Computed values

PBE+D3(BJ) predicts that Sr2Ga3Al5 in P2 has an enthalpy of formation of -0.3 eV atom⁻¹. DFT (PBE) gives CoNi2Sn6 in P-3m1 a density of 7.983 g/cc, a mean NN distance of 2.696 Å, a unit cell dimension a of 4.449 Å, a c lattice constant of 10.78 Å and a Sn-site bond distance averaged over the first neighbor shell of 2.848 Å. DFT-LDA predicts that MgCdZn2O4 in P3m1 (-1.5% biaxial (0001) strain at constant perpendicular cell length) has a conduction-band effective mass of 0.12 m0. MEAM (force field) gives 9R lithium in R-3m (+1% [0001] uniaxial strain) a frequency of the lowest Γ-point optical mode (negative values denote imaginary frequencies) of 101.3 cm^-1. DFT (PBEsol) predicts that La2ScTiO6 in P4/mmm (remark: doubtful) has a net magnetization of 0.0 μ_B/atom. DFT (PBE) gives Mn2HgTe3 in Imm2 (remark: not the ground state) a mean atomic volume of 33 A^3/atom. DFT (PBE) predicts that SnSi2 in P6/mmm (remark: doubtful: it includes the strain energy of another functional's geometry) has an energy relative to the I41/amd phase of 150.6 meV atom⁻¹. BLYP gives scandium arsenide in Fm-3m (lattice fixed to that of YAs) a mean density of states in a window of roughly ±0.2 eV centred on EF of 0.119 states/eV per atom, an arithmetic mean of the Voigt and Reuss shear moduli of 29.41 GPa, an isotropic Young's modulus in the Voigt–Reuss–Hill (VRH) scheme of 68.20 GPa, an elastic stiffness coefficient c11 of 59.30 GPa, an elastic stiffness coefficient c12 of 20.39 GPa and an elastic stiffness coefficient c44 of 38.80 GPa. PBE0 predicts that InSc2N3 in I4/mmm (lattice fixed to that of YSc2N3) has a calculated Eg^dir of 2.438 eV. PBE+U gives LiAgNi2O4 in P6_3/mmc a calculated lowest unoccupied minus highest occupied band energy on the Brillouin-zone sampling grid (can exceed the band gap, 0 if smaller than 0.1 eV) of 0.00 eV. r2SCAN+rVV10 predicts that Fe2Sn in Cmmm (remark: doubtful: it includes the strain energy of another functional's geometry) has an enthalpy of formation of 0.5 eV atom⁻¹. SCAN predicts that GeSiO4 in I41md (on the lattice of SnSiO4) has a directional harmonic mean hole mass ⟨1/mh*⟩⁻¹ of 1.477 m0. r2SCAN meta-GGA gives KBiTe2 in R-3m (+0.8% biaxial strain in the (0001) plane) (remark: without LO-TO splitting) a top zone-centre optical mode of 127 cm^-1. PBEsol0 predicts that InAl3P4 in P3m1 has a calculated Eg^dir of 3.061 eV. As measured, unstrained Ga0.5In0.5As (alloy, F-43m) has a band gap of 0.75 eV. PBE+D3+SOC predicts that InGaAs2 in R-3m (+1.6% (0001) biaxial strain) has a calculated electronic band gap of 0.0 eV. PET-MAD-S 1.6 (machine-learned potential) predicts that Ni4SiGe3 in Pm (+2% (001) biaxial strain) has a mean atomic volume of 13 A^3/atom. Experimentally, BaSi2 (P6/mmm) at ambient pressure has a volume of 26.87 Å³/atom (diffraction). DFT (PBEsol) predicts that BaSi2 in P6/mmm (at 1.5 GPa) has a mean atomic volume of 24 A^3/atom. r2SCAN meta-GGA predicts that a sheet of WTe2 has an electron affinity χ of 3.7 eV. PET-OMat-S (machine-learned potential) gives zincblende nickel mononitride a bulk modulus of 208 GPa. WC gives LiCAF in P-31c (remark: doubtful: it includes the strain energy of another functional's geometry) an enthalpy of formation of -3.6 eV atom⁻¹. Measurements on NaMnP (P4/nmm) find an ordered moment of 3.63 μB (for Mn, at 15 K, by neutron diffraction). DFT (PBE) predicts that NaMnP in P4/nmm has a mean density of states in a window of roughly ±0.2 eV centred on EF of 0.515 states/eV per atom, a spin polarization ratio near the Fermi energy of -33.55 % and a maximum local spin moment of 1.415 Bohr magnetons. MACE-MPA-0 (machine-learned potential) predicts that CoAgGaSb in Pmn2_1 has an enthalpy of formation of 0.1 eV atom⁻¹. DFT (PBEsol) gives a sheet of CrTe2 (remark: not the ground state) a unit cell dimension a of 3.613 Å, a mean NN distance of 2.658 Å, a distance between the outermost atomic planes of 3.295 Å, a shortest Te–X distance (X in the first shell) of 2.658 Å and a longest Te bond length in the first coordination shell of 2.658 Å. DFT (PBEsol) gives LiMnF3 in R-3 (-0.5% biaxial strain in the (11-20) plane) a maximum local spin moment of 4.077 Bohr magnetons, an energy relative to the unstrained structure of 0.171 meV atom⁻¹ and an average in-plane stress (tensile positive) of -0.451 GPa. rev-vdW-DF2 predicts that Mn2PCl in P4mm has a unit cell dimension a of 3.861 Å, a c lattice constant of 5.134 Å, a density of 3.824 g/cc and a mean NN distance of 2.354 Å. Experiment gives unstrained SbSBr (Pnma) an optical gap of 2.2 eV (approximate, light absorption). PBE+D3(BJ) gives SbSBr in Pnma (-2% biaxial strain in the (010) plane) a calculated electronic band gap of 1.5 eV. DFT (PBE) predicts that ScGa2AlO6 in R3 (remark: without LO-TO splitting) has a top zone-centre optical mode of 656 cm^-1. r2SCAN meta-GGA gives KNa7Mn2O6 in C2/m a calculated lowest unoccupied minus highest occupied band energy on the Brillouin-zone sampling grid (can exceed the band gap, 0 if smaller than 0.1 eV) of 0.28 eV. GLLB-SC gives KO3Cl in Pnma ([001], [100] shear strain component = +2.25%) (remark: doubtful) a directional harmonic mean hole mass ⟨1/mh*⟩⁻¹ of 9.325 m0. DFT (PBEsol) predicts that ScGa2AlN4 in P-42m (at 4 GPa) has an ε(0) of 11. DFT (PBE) gives YInGaN3 in Imm2 a conduction-band effective mass of 0.10 m0. DFT (PBEsol) gives TaCu in R-3m a mean density of states in a window of roughly ±0.2 eV centred on EF of 0.771 states/eV per atom and a Fermi velocity averaged over the Fermi surface of 5.281 10⁵ m/s.